Calculations on In5Ga3Al2As10 in Pm with PET-OMat-S (machine-learned potential) yield a volume of 26.6 Å³/atom. With MACE-MPA-0 (machine-learned potential), we obtain for PdNiSi₂ in Pmc2₁ a volume of 13.4 Å³/atom. Calculations on Ge₃Hf₂SiN₈ in C2 with LDA yield a volume of 11.0 Å³/atom. With LDA, we obtain for InGa₂AlO₆ in P1 a volume of 10.8 Å³/atom. With MACE-MPA-0 (machine-learned potential), we obtain for ordered AlSb₀.₅As₀.₅ in R3m a volume of 26.4 Å³/atom. With PET-OMAD-S (machine-learned potential), we obtain for SnSi₄Ge₃C₂ in Imm2 a volume of 17.2 Å³/atom. With PBEsol, we obtain for beta-Y2Si2O7 in C2/m a volume of 12.9 Å³/atom. In the lab, it shows a volume of 12.92 Å³/atom (280 K, diffraction). With LAK, we obtain for ordered GaAs₀.₂Sb₀.₈ in Cm a volume of 29.3 Å³/atom.